{"compound": "In₃Te₄Br", "space_group": "C2", "method": "r²SCAN+rVV10", "net spin moment [μB per atom]": 0.00}
{"compound": "Cu₅FeAlRh₅O₁₃", "space_group": "P3m1", "method": "r²SCAN+U", "E [GPa]": 140}
{"compound": "HfO2", "space_group": "Pbcn", "experimental value": "HfO2 (P21/c): volume 11.53 Å³/atom (diffraction)", "method": "r²SCAN+rVV10", "average volume per atom [Å^3/atom]": 12.1}
{"compound": "SiTeO₅", "space_group": "P2₁", "method": "r²SCAN+rVV10", "computed smallest direct band-gap energy Eg,dir [eV]": 2.14}